First-principles data

MoCuAl (P4/nmm) | PBEsol (remark: without LO-TO splitting) | maximum zone-center phonon frequency (no LO-TO splitting): 312 1/cm
delta-Pd2Al3 | MACE-MPA-0 (machine-learned potential) (remark: without LO-TO splitting) | maximum zone-center phonon frequency (no LO-TO splitting): 314 1/cm
Sr3As2 (P-3m1) | WC (remark: doubtful: it relaxed to a cell whose proportions differ from the given one's by over 8%; without LO-TO splitting) | maximum zone-center phonon frequency (no LO-TO splitting): 168 1/cm
YTiPtPd (F-43m) | vdW-DF2 (remark: without LO-TO splitting) | maximum zone-center phonon frequency (no LO-TO splitting): 174 1/cm
FeSi2 (Fm-3m) | HSEsol (remark: without LO-TO splitting) | maximum zone-center phonon frequency (no LO-TO splitting): 335 1/cm
CsAlSi (P63/mmc) | PET-OMAD-S (machine-learned potential) (remark: without LO-TO splitting) | maximum zone-center phonon frequency (no LO-TO splitting): 417 1/cm
Sc2RuPt (P4/mmm), +3% biaxial strain in the (100) plane, other dimensions held | SOGGA (remark: without LO-TO splitting) | maximum zone-center phonon frequency (no LO-TO splitting): 309 1/cm
PdIn2 (P4/mmm) | PBEsol (remark: without LO-TO splitting) | maximum zone-center phonon frequency (no LO-TO splitting): 176 1/cm
TaGaSeCl4 (C2), -3% uniaxial strain along [100], other dimensions held | rVV10 (remark: without LO-TO splitting) | maximum zone-center phonon frequency (no LO-TO splitting): 350 1/cm
SiO2 (P21/c), -0.75% biaxial strain in the (100) plane | PBEsol (remark: without LO-TO splitting) | maximum zone-center phonon frequency (no LO-TO splitting): 1177 1/cm; vs expt.: unstrained SiO2 (rutile (stishovite), P42/mnm): highest zone-centre phonon = 967 cm⁻¹ (Raman scattering)
LaPt4Al3 (R-3m), +2.25% biaxial strain in the (11-20) plane, other dimensions held | PET-OMat-S (machine-learned potential) (remark: without LO-TO splitting) | maximum zone-center phonon frequency (no LO-TO splitting): 318 1/cm
HfPdCuIn (F-43m), +3% biaxial strain in the (110) plane | PBEsol (remark: without LO-TO splitting) | maximum zone-center phonon frequency (no LO-TO splitting): 170 1/cm
La2Hf2O7 (C2/m) | r2SCAN (remark: without LO-TO splitting) | maximum zone-center phonon frequency (no LO-TO splitting): 798 1/cm; vs expt.: La2Hf2O7 (pyrochlore, Fd-3m): highest zone-centre phonon = 755 cm⁻¹ (powder, highest Raman-active mode, F2g, Raman spectroscopy)
ZnPInS4 (Imma) | PET-MAD-S 1.6+D3(BJ) (machine-learned potential) (remark: without LO-TO splitting) | maximum zone-center phonon frequency (no LO-TO splitting): 372 1/cm
GdInO3 (R-3c) | PBEsol (remark: without LO-TO splitting) | maximum zone-center phonon frequency (no LO-TO splitting): 629 1/cm; vs expt.: GdInO3 (P63cm): highest zone-centre phonon = 607 cm⁻¹ (powder, Raman scattering)
NbPd2P2 (P-3m1) | PBEsol (remark: without LO-TO splitting) | maximum zone-center phonon frequency (no LO-TO splitting): 350 1/cm